{"compound": "GaNiMg2", "space_group": "F-43m, No. 216", "method": "DFT (r2SCAN)", "modulus of rigidity [GPa]": 21, "Young's modulus [GPa]": 58}
{"compound": "ordered Na1.5Li0.5BeF4", "space_group": "P2_1/c, No. 14", "method": "DFT (r2SCAN)", "optical dielectric constant": 1.82, "minimum optical vibrational frequency [cm⁻¹]": 61, "frequency of the highest optical mode at the Γ point (LO–TO splitting included) [cm⁻¹]": 955, "dielectric factor 1/ε∞ − 1/ε0 in the Fröhlich coupling": 0.381}
{"compound": "Nb5Zr", "space_group": "P4/mmm, No. 123", "method": "DFT (r2SCAN)", "formation enthalpy [eV per atom]": 0.04}
{"compound": "B19 IrW", "method": "DFT (r2SCAN)", "current spin polarization P (majority minus minority) [%]": 0.00, "minimum directional plasma frequency [eV]": 6.26, "largest plasma energy ħω_p along any direction [eV]": 7.01, "resistivity scaling figure of merit ρ_0 × λ [10⁻¹⁶ Ω m²]": 7.7, "ρ_0λ along the optimal transport axis [10⁻¹⁶ Ω m²]": 6.8, "resistivity × electron MFP, worst axis [10⁻¹⁶ Ω m²]": 9.1}
{"compound": "PtLi2Si3", "space_group": "P6_3/mmc, No. 194", "method": "DFT (r2SCAN)", "mass density [g/cm^3]": 5.65, "ΔE vs. competing phases [meV atom⁻¹]": -46, "cohesive energy (E_coh) [eV per atom]": 4.33, "DOS at the Fermi level [per eV per atom]": 0.03}
{"compound": "HgCsCl3", "space_group": "Pnma, No. 62", "method": "DFT (r2SCAN)", "mean atomic volume [A^3/atom]": 34.9, "observed": "HgCsCl3 (P21/c): volume 31.11 Å³/atom (diffraction)"}
{"compound": "Ru2ZnTe5", "space_group": "Imm2, No. 44", "method": "a search for other structures (r2SCAN+rVV10, from learned potentials' guesses)", "energy of the lowest-lying other polymorph found by crystal structure prediction with respect to the given structure [meV atom⁻¹]": -21}
{"compound": "Bi2S3 (bismuth sulfide)", "space_group": "R-3m, No. 166", "method": "r2SCAN+D4", "mass density [g/cm^3]": 6.47, "ΔE vs. competing phases [meV atom⁻¹]": 32, "observed": "Bi2S3 (bismuthinite, Pnma): density 6.78 g/cm³"}
{"compound": "Sr2K7Te3", "space_group": "P-3m1, No. 164", "system": "spin-orbit: if heavy", "method": "Ziman's formula (on r2SCAN's electron-phonon coupling, with PBEsol's spin-orbit correction)", "relative increase in electron-phonon resistivity with temperature at 300 K in r²SCAN (spin-orbit correction included, if any) [% per K]": 0.337}
{"compound": "MnSb7", "space_group": "R-3m, No. 166", "method": "DFT (r2SCAN)", "intermediate principal plasma energy normalized to the largest": 0.86, "integrated solar absorptance A_sol of an optically flat surface [%]": 15, "visible light transmission (VLT) at 10 nm film thickness [%]": 13, "Q_LSP (−ε′/ε″) at 633 nm": 1.59, "reflectance at 633 nm [%]": 85, "difference in %R between polarizations (λ = 633 nm) [points]": 2}
{"compound": "ordered Mg0.5Zn3.5PdO5", "space_group": "Pmm2, No. 25", "method": "DFT (r2SCAN)", "mass density [g/cm^3]": 5.93, "ΔE vs. competing phases [meV atom⁻¹]": 42, "cohesive energy (E_coh) [eV per atom]": 3.95}
{"compound": "Al4SiO8", "space_group": "C2/m, No. 12", "method": "DD-r2SCANH", "DD-r2SCANH minimum direct gap minus fundamental gap [eV]": 0.05}
{"compound": "AgSe", "space_group": "Pbca, No. 61", "method": "DFT (r2SCAN)", "mean atomic volume [A^3/atom]": 23.0}
{"compound": "CaSnN2", "space_group": "Pca21", "method": "a photodiode's simulation (drift-diffusion, with HSE06's gap and AMSET on r2SCAN's bands)", "photodiode 3 dB bandwidth [GHz]": 7.31, "bandwidth × quantum efficiency [GHz]": 7.31, "photocurrent density at saturation [A/cm²]": 440.9, "quantum efficiency at a wavelength of 355 nm [%]": 100}
{"compound": "YGe2Si6O", "space_group": "R-3m, No. 166", "system": "temperature: 300", "method": "Boltzmann equation in PET-MAD, on a structure that the potential relaxed and DFT didn't", "mean phonon thermal conductivity κ_ph at 300 K from the Peierls-Boltzmann equation with a learned interatomic potential [W/(m K)]": 20.04, "MLIP-BTE lattice thermal conductivity κ_L in the best-conducting direction at 300 K [W/(m K)]": 26.64, "lattice thermal conductivity along the least conductive direction at 300 K (BTE, machine-learned potential) [W/(m K)]": 6.83, "ratio of κ_L along the most conductive direction to that along the least conductive at 300 K (Boltzmann transport, ML interatomic potential)": 3.90, "average isotopically pure lattice thermal conductivity at 300 K (BTE, machine-learning potential) [W/(m K)]": 21.90, "mean frequency-normalised phonon linewidth at 300 K from MLIP-based Boltzmann transport [%]": 0.64}
{"compound": "Hg2Ni3TeO8", "space_group": "P4332", "system": "temperature: 300", "method": "Boltzmann equation in PET-OMat, on a structure that the potential relaxed and DFT didn't", "wave-like tunneling fraction of κ_L at 300 K from the Boltzmann transport equation with a machine learning potential [%]": 39.11, "Γ_4ph/Γ_total of heat-carrying modes (300 K, BTE, ML potential) [%]": 5.6, "phonon mean free path at 50% cumulative lattice thermal conductivity at 300 K (BTE, machine-learning potential) [nm]": 12.6, "300 K lattice thermal conductivity (LTC) along a from the Peierls–Boltzmann equation using a machine-learned potential [W/(m K)]": 1.14, "bb component of the lattice thermal conductivity tensor at 300 K (BTE with MLIP force constants) [W/(m K)]": 1.14, "c-axis lattice thermal conductivity at 300 K from the Boltzmann transport equation with a machine-learned potential [W/(m K)]": 1.14}
{"compound": "CuCsO", "space_group": "I4/mmm, No. 139", "system": "temperature: 300", "method": "Boltzmann equation in PET-MAD, on a structure that the potential relaxed and DFT didn't", "mean phonon thermal conductivity κ_ph at 300 K from the Peierls-Boltzmann equation with a learned interatomic potential [W/(m K)]": 1.26, "MLIP-BTE lattice thermal conductivity κ_L in the best-conducting direction at 300 K [W/(m K)]": 1.45, "lattice thermal conductivity along the least conductive direction at 300 K (BTE, machine-learned potential) [W/(m K)]": 1.17, "ratio of κ_L along the most conductive direction to that along the least conductive at 300 K (Boltzmann transport, ML interatomic potential)": 1.23, "average isotopically pure lattice thermal conductivity at 300 K (BTE, machine-learning potential) [W/(m K)]": 1.26, "mean frequency-normalised phonon linewidth at 300 K from MLIP-based Boltzmann transport [%]": 4.10}
{"compound": "Tl6HgCs6Ge6", "space_group": "R-3, No. 148", "system": "(10-11) facet", "method": "DFT (PBEsol)", "surface formation energy [J/m2]": 0.16}
{"compound": "SrCN2 (strontium cyanamide)", "space_group": "C2/m, No. 12", "method": "G₀W₀@r2SCAN, before the exciton", "computed G₀W₀ quasiparticle gap (excitonic effects neglected) [eV]": 6.07}
{"compound": "Tc4MoSi3", "space_group": "Cmcm, No. 63", "method": "isotropic Eliashberg theory in r2SCAN", "T_c (isotropic Migdal–Eliashberg) [K]": 2.2}
{"compound": "orthorhombic chromium monoboride", "system": "(1 3 1) facet, no spin", "method": "DFT (PBEsol)", "surface formation energy [J/m2]": 3.79}
{"compound": "Zr2OsPtSb2", "space_group": "P-4m2", "system": "gap: HSE06, wavelength: 365, period: 100, width: 30, height: 150", "method": "PBEsol with the gap of HSE06, with independent particles", "refractive index n of the film at 365 nm": 4.76, "film k at 365 nm": 2.81}
{"compound": "TiC", "space_group": "P63/mmc", "system": "(11-22) surface", "method": "DFT (r2SCAN)", "surface formation energy [J/m2]": 2.46, "observed": "TiC (Fm-3m): mean surface energy 1.19 J/m² (polycrystal)"}
{"compound": "V2Ti2TlKO10", "space_group": "Pna2_1, No. 33", "method": "r2SCAN+U", "formation enthalpy [eV per atom]": -2.61}